rock-salt PbSe (Fm-3m), at 1 GPa; SevenNet-0 (machine-learned potential); atomic volume: 29 Å^3/atom [observed: PbSe (Fm-3m) at ambient pressure: volume = 28.45 Å³/atom (120 K, diffraction)]